Calculated properties

When BiLuO4 (No. 13) is calculated with DFT-HSE06, the calculated smallest direct gap is 1.948 eV.
When bcc Ar (Im-3m) (at 6 GPa) is calculated with r2SCAN+D3(BJ), the calculated smallest direct gap is 10.36 eV. When Ar (Fm-3m) at ambient pressure is measured, the band gap is 14.16 eV (limit of the j=3/2 exciton series).
When a free-standing 2D crystal of zinc iodide is calculated with DFT (LDA), the calculated smallest direct gap is 2.245 eV.
We ran DFT-HSE06 on In2CaTe4 (No. 97) (ε_biax = -3% in the (001) plane) and found that its calculated smallest direct gap is 1.637 eV, its hole effective mass (harmonic mean over directions) is 0.416 m_e, its total energy per atom referenced to zero strain is 11.10 meV/atom and its mean in-plane stress (negative in compression) is -1.812 GPa.
When Cs2KInF4 (Cm) is calculated with DFT-r2SCAN, the calculated smallest direct gap is 3.761 eV.
We ran GW (G0W0@r2SCAN) on vacancy-ordered double perovskite cesium hexachloroplatinate (No. 225) and found that its calculated smallest direct gap is 4.551 eV. In the lab, Cs2PtCl6 (Fm-3m) shows an optical gap of 2.16 eV (powder).
We ran rVV10 on C2H8ClNOPb (No. 2) and found that its calculated smallest direct gap is 2.360 eV.
We ran DFT-HSE06 on ZnAl2O4 spinel (Fd-3m) (+3.6% biaxial strain in the (111) plane, other dimensions held) and found that its calculated smallest direct gap is 5.136 eV, its hole effective mass (harmonic mean over directions) is 0.901 m_e, its total energy per atom referenced to zero strain is 36.97 meV/atom and its mean in-plane stress (negative in compression) is 16.24 GPa.